{"formula": "Al5InTeSe3S2", "case": "two-dimensional crystal", "xc": "r2SCAN+D4", "remark": "doubtful", "ionization energy [eV]": 5.75}
{"formula": "CoSi2", "case": "(110)-oriented slab, thickness t ≈ 9 Å", "xc": "PBE", "theoretical energy gap [eV]": 0.00}
{"formula": "Zn4Se2TeS", "sg": "I-42m", "xc": "LDA", "static dielectric constant κ": 10.3}
{"formula": "ordered Ta0.5Nb0.5Al3(010)", "sg": "C2/m", "case": "7.7 Å thick film", "xc": "optB88-vdW", "remark": "doubtful: it includes the strain energy of another functional's geometry", "surface energy per unit area [J/m^2]": 2.04}
{"formula": "Mo2GaC MAX phase", "sg": "P63/mmc", "xc": "r²SCAN", "DOS near E_F (about ±0.4 eV) [states/eV per atom]": 0.554}
{"formula": "Sn2AsBr", "sg": "Pmn21", "xc": "rev-vdW-DF2", "theoretical E_g (direct) [eV]": 0.817}
{"formula": "CsSbO3", "sg": "Pm-3m", "xc": "LDA", "K_0 [GPa]": 141}
{"formula": "ordered AlP0.5As0.5(11-20)", "sg": "P3m1", "case": "3.9 Å thick film", "xc": "HSE06@PBE", "theoretical E_g (direct) [eV]": 3.006}
{"formula": "MoSSe", "sg": "P-3m1", "case": "bromine substitutional on sulfur (Br_S), on 1 of 8 sublattice sites", "xc": "LDA", "remark": "doubtful", "net spin magnetization integrated over the cell [Bohr magnetons]": 0.000, "maximum site-projected spin moment [Bohr magnetons]": 0.000}
{"formula": "zinc-blende AlP(110)", "case": "11.6 Å thick film", "xc": "r²SCAN", "ionization energy [eV]": 6.02}
{"formula": "rock-salt NaCl", "sg": "Fm-3m", "case": "(110) surface, 15.8 Å film", "xc": "HSEsol", "EA [eV]": 1.61, "experiment": "NaCl (Fm-3m): electron affinity = 0.5 eV"}
{"formula": "Pt4GeSi3", "sg": "Pmc21", "case": "neutral Si vacancy (site 2 of 3), 32-atom cell", "xc": "PBEsol", "DOS near E_F (about ±0.4 eV) [states/eV per atom]": 0.244}
{"formula": "CoFe(110)", "sg": "Pm-3m", "case": "3.9 Å thick film", "xc": "LDA", "mean nearest-neighbor separation [Å]": 2.304, "film thickness t from the outermost nuclear positions [Å]": 1.968, "shortest interatomic contact [Å]": 2.304}
{"formula": "loellingite FeAs2(100)", "case": "15.8 Å thick film", "xc": "PBEsol", "remark": "doubtful", "E_vac − E_F [eV]": 4.76}
{"formula": "VMnB2", "sg": "Amm2", "xc": "r²SCAN", "net magnetic moment μ [μ_B/atom]": 0.53}
{"formula": "3C-Ag", "xc": "PBE", "DOS near E_F (about ±0.4 eV) [states/eV per atom]": 0.301, "Hill shear modulus [GPa]": 27.46, "Young's modulus (Voigt–Reuss–Hill average) [GPa]": 74.84, "elastic tensor component C11 [GPa]": 110.5, "elastic tensor component C12 [GPa]": 80.86, "elastic tensor component C44 [GPa]": 41.43, "experiment": "shear modulus = 30.3 GPa (fcc), Young's modulus = 82.7 GPa (293 K, isotropic aggregate), C11 = 124 GPa (single crystal, 300 K), C12 = 90.7 GPa (single crystal), C44 = 45.4 GPa (cubic, 298 K)"}
{"formula": "bcc Fe", "sg": "Im-3m", "xc": "PBEsol", "volume [A^3/atom]": 10.8, "experiment": "volume = 11.70 Å³/atom (8 K, diffraction)"}
{"formula": "ordered MoS1.5Se0.5", "sg": "C2/m", "case": "two-dimensional crystal, 1 ML", "xc": "rev-vdW-DF2", "theoretical energy gap [eV]": 1.67, "experiment": "MoS1.5Se0.5 (alloy, P63/mmc): optical gap = 1.79 eV (1 layer, photoluminescence)"}
{"formula": "Ga3Al3As2Sb4", "sg": "P1", "case": "tin substitutional on aluminum (Sn_Al) (next to 2 As and 2 Sb), on 1 of 6 sublattice sites", "xc": "PET-OMat-S (machine-learned potential)", "ΔE_sub [eV]": 0.71}
{"formula": "YAl3N4", "sg": "C2/m", "xc": "HSE06@PBE", "theoretical maximum bandgap in the neighbourhood of the Fermi energy [eV]": 3.124, "theoretical energy gap between occupied and unoccupied states [eV]": 3.124}
{"formula": "TiNiGeSi(100)", "sg": "Pmn21", "case": "7.6 Å thick film", "xc": "LDA", "theoretical energy gap [eV]": 0.00}
{"formula": "YIn2GaN4", "sg": "Cm", "xc": "r2SCAN+D3(BJ)", "theoretical energy gap [eV]": 0.82}
{"formula": "monoclinic HfO2", "sg": "P21/c", "xc": "TPSS", "remark": "doubtful: it includes the strain energy of another functional's geometry", "formation enthalpy [eV per atom]": -3.62, "experiment": "formation enthalpy = -1145 kJ/mol (298 K, Barin thermochemical tables)"}
{"formula": "Hf5ZrTiN7", "sg": "R3m", "xc": "PBE", "formation enthalpy [eV per atom]": -1.66}